Within PET-MAD-S 1.6 (machine-learned potential), trigonal Ga4Al2As5Sb (space group P3m1, no. 156) is found to have a C44 of 30.70 GPa, a ν_VRH of 0.251, an empirically predicted hardness HV of 5.553 GPa, a polycrystalline P-wave velocity of 4.806 km s⁻¹, a polycrystalline transverse sound velocity of 2.770 km s⁻¹ and an elastic-constant Debye temperature TD of 317.7 K.
Experiment gives CuInSe2 (I-42d) a Poisson's ratio of 0.35 (polycrystal, 295 K, from pulse-echo speeds of sound) and a transverse speed of sound of 1.982 km/s (polycrystal, 295 K, ultrasonic pulse-echo). Experiment gives CuInSe2 (chalcopyrite, I-42d) a Debye temperature of 221.9 K. Experiment gives CuInSe2 (diamond-like, I-42d) a longitudinal speed of sound of 3.77 km/s (literature experiment). Within PET-OMAD-S (machine-learned potential), rhombohedral CuInSe2 (space group R3m, no. 160) is found to have a C44 of 13.49 GPa, a ν_VRH of 0.346, a polycrystalline P-wave velocity of 3.733 km s⁻¹, a polycrystalline transverse sound velocity of 1.810 km s⁻¹ and an elastic-constant Debye temperature TD of 210.1 K.
Within PET-OMAD-S+D3(BJ) (machine-learned potential), rhombohedral ordered GaP0.2As0.8 (space group R3m, no. 160) is found to have a C44 of 33.90 GPa, a ν_VRH of 0.273, an empirically predicted hardness HV of 5.894 GPa, a polycrystalline P-wave velocity of 4.883 km s⁻¹, a polycrystalline transverse sound velocity of 2.727 km s⁻¹ and an elastic-constant Debye temperature TD of 325.1 K.
tetragonal Hf4MoPd (space group P4/mmm, no. 123) was studied in MACE-MPA-0 (machine-learned potential), where its C44 equals 48.73 GPa, its ν_VRH equals 0.358, its polycrystalline P-wave velocity equals 3.816 km s⁻¹, its polycrystalline transverse sound velocity equals 1.792 km s⁻¹ and its elastic-constant Debye temperature TD equals 222.5 K.
rhombohedral Be4HgS5 (space group R3m, no. 160) was studied in PET-MAD-S 1.6 (machine-learned potential), where its C44 equals 44.71 GPa, its ν_VRH equals 0.251, its polycrystalline P-wave velocity equals 6.066 km s⁻¹, its polycrystalline transverse sound velocity equals 3.497 km s⁻¹ and its elastic-constant Debye temperature TD equals 455.6 K.
Within PET-OMAD-S+D3(BJ) (machine-learned potential), trigonal CdTiTeO6 (space group P312, no. 149) is found to have a C44 of 39.09 GPa, a ν_VRH of 0.327, a polycrystalline P-wave velocity of 5.748 km s⁻¹, a polycrystalline transverse sound velocity of 2.914 km s⁻¹ and an elastic-constant Debye temperature TD of 421.6 K.
hexagonal SrRhSb (space group P63/mmc, no. 194) was studied in PET-OMAD-S (machine-learned potential), where its C44 equals 24.17 GPa, its ν_VRH equals 0.354, its polycrystalline P-wave velocity equals 3.732 km s⁻¹, its polycrystalline transverse sound velocity equals 1.772 km s⁻¹ and its elastic-constant Debye temperature TD equals 200.6 K.
Within PBEsol, rhombohedral TlAsTe2 (space group R3m, no. 160) is found to have a C44 of 24.00 GPa, a ν_VRH of 0.282, a polycrystalline P-wave velocity of 2.964 km s⁻¹, a polycrystalline transverse sound velocity of 1.634 km s⁻¹ and an elastic-constant Debye temperature TD of 175.2 K.
rhombohedral HgGaSbTe (space group R3m, no. 160) was studied in PBEsol, where its C44 equals 19.26 GPa, its ν_VRH equals 0.301, its polycrystalline P-wave velocity equals 3.278 km s⁻¹, its polycrystalline transverse sound velocity equals 1.749 km s⁻¹ and its elastic-constant Debye temperature TD equals 184.6 K.
Within PET-OMat-S (machine-learned potential), tetragonal Ti5WZn2 (space group I4/mmm, no. 139) is found to have a C44 of 65.83 GPa, a ν_VRH of 0.377, a polycrystalline P-wave velocity of 4.719 km s⁻¹, a polycrystalline transverse sound velocity of 2.097 km s⁻¹ and an elastic-constant Debye temperature TD of 278.4 K.
Within PET-OMat-S (machine-learned potential), tetragonal HfCdGa2 (space group P4/mmm, no. 123) is found to have a C44 of 37.60 GPa, a ν_VRH of 0.309, a polycrystalline P-wave velocity of 3.872 km s⁻¹, a polycrystalline transverse sound velocity of 2.034 km s⁻¹ and an elastic-constant Debye temperature TD of 256.0 K.
Within PBEsol, cubic CuAgZn2 (space group Fm-3m, no. 225) is found to have a C44 of 67.96 GPa, a ħω_p (directional average) of 9.594 eV, a ρ × λ (directional average) of 7.608 10⁻¹⁶ Ω m² and a ν_VRH of 0.409.
Zn4SeTe3 (space group I-42m) was studied in PET-OMAD-S (machine-learned potential), where its C44 equals 32.19 GPa, its ν_VRH equals 0.300, its polycrystalline P-wave velocity equals 3.832 km s⁻¹, its polycrystalline transverse sound velocity equals 2.047 km s⁻¹ and its elastic-constant Debye temperature TD equals 228.3 K.
Within PET-MAD-S 1.6 (machine-learned potential), tetragonal Mg4Rh4PbSi3 (space group I4mm, no. 107) is found to have a C44 of 28.01 GPa, a ν_VRH of 0.304, a polycrystalline P-wave velocity of 4.851 km s⁻¹, a polycrystalline transverse sound velocity of 2.575 km s⁻¹ and an elastic-constant Debye temperature TD of 330.7 K.
rhombohedral Lu2RuNi3 (space group R-3m, no. 166) was studied in PET-OMat-S (machine-learned potential), where its C44 equals 47.55 GPa, its ν_VRH equals 0.331, its polycrystalline P-wave velocity equals 4.305 km s⁻¹, its polycrystalline transverse sound velocity equals 2.165 km s⁻¹ and its elastic-constant Debye temperature TD equals 291.4 K.
tetragonal Ca2CdIn (space group P4/mmm, no. 123) was studied in PET-OMat-S (machine-learned potential), where its C44 equals 31.61 GPa, its ν_VRH equals 0.258, its polycrystalline P-wave velocity equals 3.582 km s⁻¹, its polycrystalline transverse sound velocity equals 2.044 km s⁻¹ and its elastic-constant Debye temperature TD equals 220.9 K.